First-principles data

We ran DFT-r2SCAN on Mo4C2H (space group Fd-3m) and found that its volume per atom is 11 A^3/atom. As measured, Ta2O5 (phase not stated) has a formation enthalpy of -2020 kJ/mol, or -2.99 eV/atom. We ran r2SCAN+rVV10 on λ-tantalum pentoxide and found that its formation energy is -3.1 eV atom⁻¹. We ran DFT-r2SCAN on trigonal nickel palladium antimonide NiPdSb2 (space group P-3m1, #164) and found that its volume per atom is 19 A^3/atom. When monoclinic TaSe2S (space group P2_1/m, #11) is calculated with r2SCAN+rVV10, the maximum plasma energy ħω_p is 7.95 eV and the ratio of the largest to the intermediate principal plasma frequency is 2.2. When Hg (P21/c) is measured, the volume is 45.13 Å³/atom (diffraction). When hexagonal Hg (mercury) (space group P6/mmm, #191) (spin-unpolarized) is calculated with r2SCAN+rVV10, the volume per atom is 25 A^3/atom. When Ba2CaMoO6 (space group Fm-3m) is calculated with r2SCAN+rVV10 with independent particles and HSE06's gap, at long wavelengths, the Δn(ω→0) in the IPA is 0.000 and the static refractive index in the independent-particle approximation is 2.15. We ran r2SCAN+rVV10 on hexagonal SrHg3 intermetallic (space group P6_3/mmc, #194) and found that its degree of current spin polarization (negative when minority-spin dominated) is 0.0 %, its v_F (rms) is 7.43 10⁵ m/s, its minimum directional plasma frequency is 5.03 eV, its ρλ is 14.4 10⁻¹⁶ Ω m², its best-axis resistivity scaling figure of merit ρ_0 × λ is 12.6 10⁻¹⁶ Ω m² and its resistivity scaling figure of merit ρ_0 × λ (worst axis) is 15.5 10⁻¹⁶ Ω m². When Ba2CuScO4 (space group P4/mmm) is calculated with DFT-r2SCAN, the static dielectric constant ε_0 is 18.